MnKF₃ [P4/mmm, No. 123], lattice parameters set to KFeF₃ values / HSEsol / net magnetic moment μ: 0.00 μ_B/atom
V₃Fe₂Ca₅O₁₄ [P1, No. 1] / PBE+U / net magnetic moment μ: 0.04 μ_B/atom
Ni₃Pd₃CoMn [P-4m2, No. 115], uniaxial strain ε = -1% along [001] / DFT-PBEsol / net magnetic moment μ: 1.07 μ_B/atom
Mn₂BaSb₂ [I4/mmm, No. 139], uniaxial strain ε = -2.4% along [110] / DFT-PBE (remark: not the ground state) / net magnetic moment μ: 1.47 μ_B/atom
FeAlF5 [Immm], +2.25% uniaxial strain along [010] / vdW-DF2 / net magnetic moment μ: 0.57 μ_B/atom
V₃Ti₅Li₄O₁₆ [Cm, No. 8] / PBE+U / net magnetic moment μ: 0.25 μ_B/atom
Ni₃Co₃Fe₂ [P-4m2, No. 115], under biaxial strain of +1% in the (001) plane / DFT (LDA) / net magnetic moment μ: 1.43 μ_B/atom
BiSn₃Fe₂Ti [Pnma, No. 62] / DFT-PBE / net magnetic moment μ: 0.00 μ_B/atom
fct PtFe / DFT-PBE / net magnetic moment μ: 1.64 μ_B/atom [lab value: net moment = 1.7 μB/atom]
Co₂LiO₃ [C2/c, No. 15] / DFT-PBEsol / net magnetic moment μ: 0.49 μ_B/atom
CoCu₃Rb₄F₁₂ [Amm2, No. 38] / DFT-r2SCAN / net magnetic moment μ: 0.10 μ_B/atom
Mn₂LaLiF₈ [I422, No. 97] / DFT-r2SCAN / net magnetic moment μ: 0.00 μ_B/atom
PbFe2SnO6 [P4/mmm] / DFT-r2SCAN / net magnetic moment μ: 0.78 μ_B/atom
PdNd₂O₄ [I4/mmm, No. 139] / AM05+U / net magnetic moment μ: 0.85 μ_B/atom
SbVSe₄ [P-6m2, No. 187], uniaxial strain ε = +1% along [11-20] / PBE+D3(BJ) / net magnetic moment μ: 0.15 μ_B/atom
ZrRu₂PbO₆ [P4/mmm, No. 123] / BLYP / net magnetic moment μ: 0.12 μ_B/atom
Fe₂MoB₄ [Immm, No. 71], uniaxial strain ε = -1% along [010] / DFT (LDA) / net magnetic moment μ: 0.18 μ_B/atom
Ni₉FeMn₂ [Cmmm, No. 65], under biaxial strain of +2% in the (001) plane / DFT-PBEsol / net magnetic moment μ: 1.24 μ_B/atom
Pd₅Co₂Mn [Pm, No. 6] / DFT-PBE / net magnetic moment μ: 1.13 μ_B/atom
CrLaTeO₆ [P312, No. 149] / DFT-PBEsol / net magnetic moment μ: 0.33 μ_B/atom
Ni₃Ti [Pm-3m, No. 221], lattice parameters set to FeNi₃ values / revPBE / net magnetic moment μ: 0.00 μ_B/atom
VSTe, 2D sheet / DFT-PBE / net magnetic moment μ: 0.38 μ_B/atom
bcc Ni / DFT-PBE / net magnetic moment μ: 0.50 μ_B/atom [lab value: Ni (bcc, Im-3m): saturation moment per atom = 0.52 μB (film, grown on GaAs(100), thickness up to 3.5 nm)]
Ni₁₂FeMn₃ [P4/mmm, No. 123], under biaxial strain of +1.5% in the (001) plane / DFT-PBEsol / net magnetic moment μ: 1.14 μ_B/atom
Cu2CdSnO4 [P-3m1], -3% uniaxial strain along [1-100] / DFT-PBEsol (remark: doubtful) / net magnetic moment μ: 0.07 μ_B/atom
Ba5Fe2Cr3O14 [Cm] / DFT-r2SCAN / net magnetic moment μ: 0.25 μ_B/atom
Co₃Ir [P-6m2, No. 187], ε_biax = +2% in the (0001) plane, all other strains zero / WC / net magnetic moment μ: 1.27 μ_B/atom
LaAgV2O6 [P4/mmm], at 8 GPa / DFT-PBE (remark: doubtful) / net magnetic moment μ: 0.19 μ_B/atom
Co₁₀MnCa [P6/mmm, No. 191], lattice parameters set to CaTiCo₁₀ values / rev-vdW-DF2 / net magnetic moment μ: 1.65 μ_B/atom
MoV₂NbO₆ [R3, No. 146] / DFT-PBEsol (remark: doubtful) / net magnetic moment μ: 0.28 μ_B/atom
NiPtCoFe [Pmmm, No. 47] / DFT-r2SCAN / net magnetic moment μ: 1.48 μ_B/atom [lab value: Fe0.25Co0.25Ni0.25Pt0.25 (alloy, Fm-3m): saturation moment per atom = 1.456 μB (50 K, isothermal magnetization curve)]
MnFe₃B₂ [Fmm2, No. 42] / DFT-PBEsol / net magnetic moment μ: 0.91 μ_B/atom